formula  symmetry  case  method  remark  V/N [Å^3/atom]  measured
Cu2SnBi  No. 187  -  r²SCAN  -  20.1  -
TaWCN  No. 25  under biaxial strain of +2% in the (001) plane  MACE-MPA-0 (machine-learned potential)  -  10.9  -
Fe3Co7  Amm2  +2% biaxial strain in the (001) plane  EAM (force field)  -  11.4  -
InB5N6  No. 189  2 GPa  GFN1-xTB (tight binding)  -  9.9  -
ZnTe  F-43m  +3.6% biaxial strain in the (001) plane  r²SCAN  -  29.2  unstrained ZnTe (F-43m): volume = 28.22 Å³/atom (diffraction)
Al3AsSb2  No. 156  -  PET-OMAD-S+D3(BJ) (machine-learned potential)  -  26.1  -
Cs2SnBrI5  I4mm  -  PET-OMAD-S (machine-learned potential)  -  41.8  -
CsCNS  No. 62  -  MACE-MPA-0 (machine-learned potential)  -  29.2  volume = 26.31 Å³/atom (diffraction)
Nb3CS2  No. 164  -  GGA-PBEsol  -  14.0  -
manganese phosphorus triselenide (MnPSe3)  No. 148  -  rev-vdW-DF2  -  22.9  -
rutile HfO2  P42/mnm  -1.5% biaxial strain in the (001) plane  PET-OMat-S (machine-learned potential)  -  12.4  unstrained HfO2 (P21/c): volume = 11.53 Å³/atom (diffraction)
niobium nitride (NbN)  No. 186  -  PET-OMat-S (machine-learned potential)  -  13.4  NbN (Fm-3m): volume = 10.57 Å³/atom (diffraction)
rock-salt LiCl  Fm-3m  -1% uniaxial strain along [111]  GGA-PBE  -  17.1  unstrained LiCl (Fm-3m): volume = 17.00 Å³/atom (diffraction)
spinel ZnSc2S4  -  -  GGA-PBEsol  -  20.1  -
Heusler MnCo2Si  No. 225  -  PET-OMat-S (machine-learned potential)  -  11.2  volume = 11.09 Å³/atom (diffraction)
Ge2Si  No. 156  under biaxial strain of +3% in the (0001) plane  rev-vdW-DF2  -  23.8  -
SrCaTi2O6  No. 121  -  GGA-PBEsol  -  11.4  -
SrInNiO4  No. 62  -  PBE+U  -  16.4  -
CaCo2O4  No. 63  -  DFT-LDA  -  9.0  -
CsPb4As3  P4/mmm  -  PET-MAD-S 1.6 (machine-learned potential)  doubtful: it relaxed to a cell whose proportions differ from the given one's by over 8%  34.8  -
Al4ZrC4  No. 164  8 GPa  r²SCAN  -  11.3  -
GeMn2O4  No. 227  -  GGA-PBE  not the ground state  11.5  -
TlSe-type indium monotelluride  -  -2.25% axial strain in the [110] direction  PET-OMAD-S (machine-learned potential)  -  30.1  unstrained InTe (Fm-3m): volume = 29.22 Å³/atom (diffraction)
NbTa2ReS8  No. 156  -  rev-vdW-DF2  -  18.9  -